NaCaSiO3(OH) (P21): theory against experiment

Volume. Calculations give 11.46 Å³/atom with r2SCAN+rVV10, 11.92 Å³/atom with DFT (PBE), 11.72 Å³/atom with MACE-MPA-0+D3(BJ) (machine-learned potential), 11.58 Å³/atom with DFT (PBEsol), 11.53 Å³/atom with r2SCANh and 11.59 Å³/atom with r2SCAN meta-GGA. Measurements give 11.62 Å³/atom (diffraction).